First-principles data

tricadmium silicate in P4/nmm, tetragonal, neutral V$_\text{Cd}$ center (5-fold site), 36 atoms/cell by r2SCAN meta-GGA → total magnetization of the cell 1.926 μ_B, largest local spin magnetic moment μ$_{spin}$ 0.631 μ_B
trichromium silicide in Pm$\bar{3}$n, cubic by vdW-DF-cx → near-Fermi-level density of states (DOS, window half-width ≈ 0.4 eV) 0.695 states/eV per atom
Mg2Si in Fm-3m by r2SCAN meta-GGA → cell volume per atom 21 Å³/atom; vs expt.: volume 21.34 Å³/atom (diffraction)
Janus PtSSe in P3m1 by DFT-LDA (remark: doubtful: it includes the strain energy of another functional's geometry) → formation energy from the elements -0.5 eV per atom
Pt3S2Se4 in C2/m, sheet, 1 layer by PBE0 → calculated lowest direct band-gap energy E$_{dir}$ 3.024 eV
Au in Fm-3m, (111) surface, 9.5 Å film by r²SCAN+D3(BJ) (remark: doubtful: it includes the strain energy of another functional's geometry) → E$_{surf}$ 1.2 J/m2; vs expt.: Au (Fm-3m): mean surface energy 1.4 J/m² (solid-vapor)
In$_3$As$_2$P in Cmc2$_1$, orthorhombic by GFN1-xTB (tight binding) → Debye temperature from elastic wave velocities 198.2 K
(110) Fe$_2$CoNi surface in P4/mmm, tetragonal, 4.1 Å thin film by DFT (PBEsol) → E$_{surf}$ 2.2 J/m2
(010) CoNiB$_2$ surface in Amm2, orthorhombic, 5.7 Å thin film by DFT (PBE) → calculated electronic band gap 0.0 eV
(100) RuNiSi$_2$ surface in P2$_1$, monoclinic, 13.7 Å thin film by DFT (PBE) → work function 4.4 eV
Nb$_3$Cr$_3$Ga$_2$ in R32, rhombohedral by vdW-DF (remark: doubtful: it includes the strain energy of another functional's geometry) → formation energy from the elements 0.1 eV per atom
ordered InSe$_{0.5}$S$_{0.5}$, P$_\text{Se}$ center in a sheet, substituted fraction x = 1/9 by WC (remark: doubtful) → electron affinity (EA) 5.6 eV
HfSSe in Cm by DFT (PBE) → calculated lowest direct band-gap energy E$_{dir}$ 1.000 eV
LaY$_7$O$_8$H$_8$ in P4mm, tetragonal by vdW-DF-cx (remark: doubtful: it includes the strain energy of another functional's geometry) → formation energy from the elements -2.5 eV per atom
TaW$_2$N$_3$ in Amm2, orthorhombic, C$_\text{N}$ center (next to 6 W), 6.67% C-doped, biaxial ε$_∥$ = -1.5% in (100) (parent hex. {0001}) by DFT (PBEsol) → near-Fermi-level density of states (DOS, window half-width ≈ 0.4 eV) 0.392 states/eV per atom
Hf$_2$Zr$_2$WC$_5$ in R$\bar{3}$m, rhombohedral, N$_\text{C}$ center (next to 6 Zr), doped with 20% nitrogen by r2SCAN meta-GGA → near-Fermi-level density of states (DOS, window half-width ≈ 0.4 eV) 0.246 states/eV per atom
(11$\bar{2}$0) SrZrO$_2$ surface in R3m, rhombohedral, 5.4 Å thin film by r2SCAN meta-GGA → ionization energy 2.7 eV
(110) Heusler TiRu$_2$Al surface in Fm$\bar{3}$m, cubic, 8.5 Å thin film by DFT-LDA (remark: doubtful: it includes the strain energy of another functional's geometry) → E$_{surf}$ 2.7 J/m2
In$_4$BAs$_2$Sb$_3$ in Cm, monoclinic, neutral V$_\text{Sb}$ center (next to 4 In), 30 atoms/cell by DFT (PBEsol) → near-Fermi-level density of states (DOS, window half-width ≈ 0.4 eV) 0.212 states/eV per atom
hafnium silicate in P6$_3$mc, hexagonal by HSE06 hybrid DFT → calculated lowest direct band-gap energy E$_{dir}$ 6.296 eV
ordered In$_{0.25}$Ga$_{0.75}$N in Pm, monoclinic, Si$_\text{Ga}$ center (site 3 of 3), doped with 8.33% silicon by DFT (PBE) → calculated largest gap near E$_F$ 1.050 eV, calculated HOMO-LUMO gap 0.000 eV; vs expt.: In0.25Ga0.75N (alloy, wurtzite, P63mc): band gap 2.71 eV (film, spectroscopic ellipsometry)
(100) Cu$_3$Al$_4$ surface in C2/m, monoclinic, 8.7 Å thin film by DFT (PBE) → work function 4.3 eV
Mg3SSe2 in P3m1, (11-20) surface, 6.2 Å film by DFT-LDA (remark: doubtful: it includes the strain energy of another functional's geometry) → E$_{surf}$ 0.7 J/m2
(101) tetragonal Zr$_2$Fe surface, 10.4 Å thin film by WC → calculated electronic band gap 0.0 eV; vs expt.: bulk Zr2Fe (I4/mcm): band gap 0 eV (a metal, no gap)